Relaxed structures from a DFT study of I on Si's site in Si (Fd-3m)

They can include metastable forms, forms that only their symmetry keeps from distorting, and reference structures, such as a clean host or a free molecule. Many lattices were held, and may come from another functional.

A supercell with the defect (1 I and 63 Si atoms, charge +2, net moment 1 μB), relaxed in r2SCAN:
64
Lattice="0 0 10.8796 0 -10.8796 0 10.8796 0 0" pbc="T T T"
Si 8.794 -7.434 0.648
Si 3.446 -2.086 0.648
I 0.68 -10.2 0.682
Si 6.12 -10.2 0.681
Si 3.445 -7.434 0.715
Si 0.68 -4.76 0.681
Si 6.12 -4.76 0.681
Si 8.794 -2.086 0.715
Si 4.777 -8.841 2.041
Si 2.039 -6.102 2.041
Si 10.2 -3.418 2.041
Si 7.462 -0.68 2.041
Si 7.463 -6.103 2.053
Si 4.776 -3.417 2.053
Si 9.955 -8.595 2.286
Si 2.285 -0.925 2.286
Si 3.446 -10.167 3.447
Si 8.794 -10.233 3.447
Si 6.118 -7.475 3.406
Si 0.713 -7.434 3.447
Si 3.405 -4.762 3.406
Si 8.835 -4.758 3.406
Si 0.647 -2.086 3.447
Si 6.122 -2.045 3.406
Si 2.039 -8.841 4.779
Si 7.463 -8.828 4.778
Si 4.761 -6.119 4.763
Si 10.188 -6.103 4.778
Si 2.052 -3.417 4.778
Si 7.478 -3.402 4.763
Si 4.776 -0.692 4.778
Si 10.2 -0.68 4.779
Si 0.68 -10.2 6.121
Si 6.12 -10.2 6.121
Si 3.405 -7.475 6.12
Si 8.835 -7.475 6.123
Si 0.68 -4.76 6.121
Si 6.12 -4.76 6.121
Si 3.405 -2.045 6.123
Si 8.835 -2.045 6.119
Si 4.776 -8.828 7.465
Si 10.2 -8.841 7.463
Si 2.052 -6.104 7.465
Si 7.478 -6.119 7.48
Si 4.761 -3.402 7.48
Si 10.188 -3.417 7.465
Si 2.039 -0.68 7.463
Si 7.463 -0.692 7.465
Si 3.446 -10.233 8.795
Si 8.794 -10.166 8.795
Si 6.121 -7.475 8.836
Si 0.647 -7.434 8.795
Si 3.405 -4.759 8.836
Si 8.835 -4.762 8.836
Si 0.714 -2.086 8.795
Si 6.118 -2.045 8.836
Si 2.284 -8.596 9.957
Si 9.956 -0.924 9.956
Si 7.462 -8.841 10.202
Si 4.776 -6.104 10.189
Si 10.2 -6.102 10.202
Si 2.039 -3.418 10.202
Si 7.463 -3.417 10.189
Si 4.777 -0.68 10.202

A supercell with the defect (1 I and 215 Si atoms, charge +2, net moment 1 μB), relaxed in r2SCAN:
216
Lattice="0 0 16.3194 0 -16.3194 0 16.3194 0 0" pbc="T T T"
Si 14.23 -12.869 0.646
Si 3.451 -2.09 0.649
I 0.673 -15.633 0.687
Si 6.14 -15.639 0.68
Si 11.538 -15.64 0.68
Si 3.456 -12.863 0.711
Si 8.84 -12.915 0.68
Si 0.681 -10.178 0.68
Si 6.14 -10.181 0.684
Si 11.545 -10.185 0.674
Si 3.405 -7.48 0.68
Si 8.841 -7.481 0.68
Si 14.275 -7.479 0.68
Si 0.68 -4.78 0.68
Si 6.137 -4.777 0.674
Si 11.541 -4.78 0.684
Si 14.223 -2.096 0.711
Si 8.84 -2.045 0.68
Si 4.786 -14.28 2.039
Si 10.19 -14.275 2.044
Si 7.484 -11.555 2.042
Si 2.039 -11.531 2.038
Si 4.765 -8.835 2.041
Si 10.194 -8.834 2.045
Si 15.636 -8.83 2.045
Si 2.044 -6.128 2.044
Si 7.487 -6.127 2.045
Si 12.915 -6.124 2.041
Si 10.195 -3.404 2.041
Si 15.641 -3.425 2.039
Si 7.488 -0.683 2.044
Si 12.891 -0.679 2.037
Si 12.891 -11.531 2.054
Si 4.789 -3.429 2.054
Si 15.406 -14.046 2.274
Si 2.3 -0.939 2.31
Si 8.84 -15.64 3.405
Si 6.129 -12.913 3.407
Si 11.549 -12.917 3.403
Si 3.409 -10.191 3.407
Si 8.84 -10.197 3.403
Si 14.277 -10.188 3.403
Si 0.681 -7.479 3.405
Si 6.123 -7.481 3.403
Si 11.557 -7.479 3.403
Si 3.403 -4.771 3.403
Si 8.841 -4.763 3.403
Si 14.273 -4.769 3.407
Si 6.132 -2.043 3.403
Si 11.551 -2.048 3.407
Si 14.23 -15.674 3.45
Si 3.456 -15.608 3.457
Si 0.715 -12.869 3.45
Si 0.649 -2.096 3.457
Si 2.039 -14.282 4.789
Si 7.484 -14.278 4.765
Si 12.891 -14.265 4.789
Si 4.763 -11.557 4.762
Si 10.195 -11.554 4.766
Si 15.626 -11.531 4.789
Si 2.041 -8.835 4.764
Si 7.481 -8.839 4.763
Si 12.914 -8.835 4.766
Si 4.765 -6.124 4.765
Si 10.199 -6.12 4.763
Si 15.638 -6.124 4.765
Si 2.053 -3.433 4.792
Si 7.485 -3.404 4.765
Si 12.918 -3.402 4.762
Si 4.793 -0.692 4.792
Si 10.195 -0.681 4.764
Si 15.643 -0.679 4.789
Si 0.681 -15.64 6.142
Si 6.14 -15.635 6.138
Si 11.545 -15.646 6.135
Si 3.409 -12.912 6.129
Si 8.84 -12.917 6.123
Si 14.277 -12.917 6.131
Si 0.687 -10.185 6.135
Si 6.123 -10.198 6.122
Si 11.558 -10.198 6.122
Si 3.404 -7.481 6.123
Si 8.84 -7.48 6.121
Si 14.277 -7.479 6.123
Si 0.676 -4.779 6.139
Si 6.122 -4.762 6.121
Si 11.558 -4.762 6.122
Si 3.404 -2.043 6.13
Si 8.841 -2.043 6.123
Si 14.273 -2.048 6.129
Si 4.765 -14.279 7.485
Si 10.194 -14.274 7.486
Si 15.636 -14.275 7.49
Si 2.041 -11.556 7.485
Si 7.481 -11.556 7.481
Si 12.914 -11.554 7.485
Si 4.763 -8.839 7.481
Si 10.198 -8.838 7.482
Si 15.635 -8.834 7.486
Si 2.044 -6.127 7.488
Si 7.481 -6.12 7.481
Si 12.917 -6.12 7.481
Si 4.764 -3.404 7.484
Si 10.199 -3.403 7.481
Si 15.639 -3.404 7.484
Si 2.045 -0.684 7.489
Si 7.487 -0.684 7.488
Si 12.916 -0.681 7.485
Si 3.405 -15.64 8.84
Si 8.841 -15.64 8.839
Si 14.275 -15.64 8.84
Si 0.681 -12.915 8.84
Si 6.123 -12.917 8.839
Si 11.557 -12.917 8.84
Si 3.404 -10.196 8.839
Si 8.84 -10.198 8.84
Si 14.277 -10.197 8.84
Si 0.681 -7.481 8.839
Si 6.122 -7.48 8.839
Si 11.559 -7.48 8.84
Si 3.404 -4.763 8.84
Si 8.841 -4.762 8.839
Si 14.277 -4.763 8.839
Si 0.681 -2.045 8.84
Si 6.124 -2.044 8.84
Si 11.557 -2.044 8.839
Si 2.044 -14.276 10.192
Si 7.487 -14.274 10.193
Si 12.915 -14.278 10.196
Si 4.765 -11.555 10.195
Si 10.199 -11.556 10.199
Si 15.638 -11.555 10.196
Si 2.044 -8.831 10.192
Si 7.481 -8.838 10.199
Si 12.917 -8.839 10.199
Si 4.763 -6.12 10.199
Si 10.199 -6.121 10.199
Si 15.634 -6.127 10.193
Si 2.041 -3.404 10.196
Si 7.481 -3.403 10.199
Si 12.915 -3.405 10.195
Si 4.764 -0.681 10.196
Si 10.192 -0.684 10.192
Si 15.636 -0.684 10.192
Si 0.68 -15.639 11.54
Si 6.137 -15.645 11.543
Si 11.541 -15.635 11.54
Si 3.403 -12.917 11.548
Si 0.676 -10.181 11.54
Si 0.686 -4.777 11.543
Si 14.277 -2.043 11.548
Si 8.841 -12.917 11.557
Si 14.273 -12.913 11.551
Si 6.122 -10.198 11.558
Si 11.558 -10.198 11.557
Si 3.404 -7.479 11.556
Si 8.841 -7.48 11.558
Si 14.277 -7.481 11.556
Si 6.123 -4.763 11.557
Si 11.559 -4.762 11.558
Si 3.408 -2.048 11.552
Si 8.84 -2.044 11.556
Si 4.789 -14.266 12.891
Si 10.195 -14.279 12.915
Si 15.641 -14.281 12.894
Si 7.485 -11.555 12.915
Si 12.918 -11.558 12.917
Si 2.053 -11.528 12.887
Si 4.764 -8.835 12.915
Si 10.199 -8.839 12.917
Si 15.639 -8.835 12.915
Si 2.041 -6.124 12.916
Si 7.481 -6.121 12.917
Si 12.915 -6.124 12.915
Si 4.763 -3.402 12.917
Si 10.196 -3.404 12.915
Si 15.626 -3.429 12.891
Si 2.038 -0.678 12.894
Si 7.484 -0.681 12.916
Si 12.888 -0.693 12.887
Si 3.451 -15.671 14.229
Si 14.223 -15.609 14.223
Si 0.649 -12.863 14.224
Si 0.711 -2.09 14.229
Si 8.84 -15.64 14.275
Si 6.132 -12.917 14.277
Si 11.551 -12.913 14.271
Si 3.404 -10.19 14.277
Si 8.841 -10.196 14.276
Si 14.273 -10.191 14.271
Si 0.681 -7.48 14.275
Si 6.124 -7.479 14.276
Si 11.557 -7.481 14.276
Si 3.408 -4.768 14.272
Si 8.84 -4.764 14.276
Si 14.277 -4.771 14.276
Si 6.128 -2.048 14.272
Si 11.55 -2.043 14.276
Si 2.3 -14.009 15.38
Si 15.369 -0.94 15.38
Si 7.488 -14.276 15.636
Si 12.891 -14.282 15.64
Si 10.195 -11.556 15.639
Si 4.793 -11.528 15.627
Si 15.643 -11.531 15.641
Si 2.045 -8.831 15.635
Si 7.488 -8.832 15.636
Si 12.916 -8.835 15.639
Si 4.764 -6.124 15.639
Si 10.192 -6.128 15.636
Si 15.636 -6.128 15.636
Si 2.038 -3.425 15.642
Si 7.484 -3.404 15.639
Si 12.888 -3.433 15.627
Si 4.785 -0.677 15.642
Si 10.191 -0.684 15.635

A supercell with the defect (1 I and 63 Si atoms, charge +2, net moment 1 μB), relaxed in HSE06 with r2SCAN's correction to the forces for the k-mesh:
64
Lattice="0 0 10.8634 0 -10.8634 0 10.8634 0 0" pbc="T T T"
Si 8.784 -7.425 0.642
Si 3.443 -2.084 0.644
I 0.686 -10.191 0.674
Si 6.113 -10.186 0.678
Si 3.443 -7.424 0.714
Si 0.681 -4.754 0.678
Si 6.114 -4.754 0.679
Si 8.783 -2.084 0.714
Si 4.772 -8.826 2.038
Si 2.037 -6.091 2.038
Si 7.454 -6.095 2.049
Si 10.185 -3.413 2.038
Si 7.45 -0.678 2.038
Si 4.769 -3.41 2.05
Si 9.945 -8.586 2.278
Si 2.278 -0.919 2.28
Si 8.784 -10.222 3.439
Si 3.443 -10.15 3.44
Si 6.113 -7.465 3.399
Si 0.717 -7.425 3.439
Si 3.403 -4.755 3.399
Si 8.824 -4.754 3.399
Si 0.646 -2.084 3.44
Si 6.114 -2.043 3.399
Si 2.037 -8.826 4.773
Si 7.454 -8.815 4.769
Si 4.755 -6.109 4.756
Si 10.174 -6.095 4.769
Si 2.049 -3.41 4.77
Si 7.467 -3.396 4.756
Si 4.769 -0.69 4.77
Si 10.185 -0.678 4.773
Si 0.681 -10.186 6.11
Si 6.114 -10.186 6.11
Si 3.403 -7.465 6.109
Si 8.824 -7.465 6.11
Si 0.681 -4.755 6.11
Si 6.113 -4.754 6.11
Si 3.402 -2.043 6.111
Si 8.824 -2.044 6.109
Si 4.769 -8.814 7.454
Si 10.185 -8.826 7.451
Si 2.049 -6.094 7.454
Si 7.467 -6.109 7.468
Si 4.754 -3.396 7.469
Si 10.173 -3.41 7.454
Si 2.036 -0.678 7.452
Si 7.453 -0.69 7.454
Si 3.443 -10.22 8.78
Si 8.783 -10.15 8.78
Si 6.114 -7.465 8.821
Si 0.645 -7.424 8.78
Si 3.402 -4.753 8.821
Si 8.824 -4.755 8.821
Si 0.716 -2.084 8.78
Si 6.112 -2.043 8.821
Si 2.277 -8.585 9.946
Si 9.944 -0.918 9.945
Si 7.45 -8.826 10.186
Si 4.769 -6.094 10.174
Si 10.185 -6.091 10.186
Si 2.036 -3.412 10.187
Si 7.453 -3.41 10.174
Si 4.771 -0.678 10.187

A supercell with the defect (1 I and 63 Si atoms, charge +2, net moment 1 μB), relaxed in PBEsol with r2SCAN's correction to the forces for the k-mesh:
64
Lattice="0 0 10.8716 0 -10.8716 0 10.8716 0 0" pbc="T T T"
Si 8.785 -7.425 0.641
Si 3.448 -2.088 0.633
I 0.666 -10.179 0.693
Si 6.118 -10.194 0.678
Si 3.443 -7.434 0.716
Si 0.682 -4.759 0.678
Si 6.115 -4.755 0.679
Si 8.794 -2.083 0.715
Si 4.777 -8.833 2.039
Si 2.039 -6.097 2.039
Si 10.193 -3.417 2.039
Si 7.457 -0.679 2.039
Si 7.456 -6.096 2.052
Si 4.769 -3.409 2.053
Si 9.921 -8.561 2.311
Si 2.281 -0.921 2.268
Si 3.443 -10.157 3.438
Si 8.785 -10.231 3.447
Si 6.117 -7.47 3.402
Si 0.72 -7.425 3.447
Si 3.404 -4.76 3.401
Si 8.83 -4.757 3.402
Si 0.645 -2.083 3.438
Si 6.12 -2.044 3.401
Si 2.039 -8.833 4.776
Si 7.456 -8.82 4.776
Si 4.758 -6.114 4.758
Si 10.18 -6.096 4.776
Si 2.051 -3.412 4.77
Si 7.474 -3.398 4.758
Si 4.772 -0.691 4.77
Si 10.193 -0.679 4.776
Si 0.682 -10.194 6.114
Si 6.115 -10.194 6.118
Si 3.404 -7.472 6.112
Si 8.83 -7.47 6.115
Si 0.682 -4.755 6.118
Si 6.119 -4.759 6.113
Si 3.408 -2.048 6.111
Si 8.832 -2.044 6.112
Si 2.042 -0.682 7.45
Si 4.769 -8.819 7.463
Si 10.193 -8.833 7.455
Si 2.051 -6.103 7.461
Si 7.474 -6.114 7.474
Si 4.76 -3.4 7.472
Si 10.179 -3.409 7.463
Si 7.463 -0.691 7.461
Si 3.448 -10.239 8.785
Si 8.794 -10.157 8.789
Si 6.12 -7.471 8.828
Si 0.645 -7.434 8.789
Si 3.408 -4.762 8.825
Si 8.831 -4.76 8.828
Si 0.727 -2.088 8.784
Si 6.122 -2.048 8.825
Si 2.28 -8.605 9.952
Si 9.964 -0.921 9.951
Si 7.457 -8.833 10.194
Si 4.771 -6.103 10.181
Si 10.193 -6.097 10.194
Si 2.042 -3.422 10.19
Si 7.463 -3.412 10.181
Si 4.782 -0.682 10.19
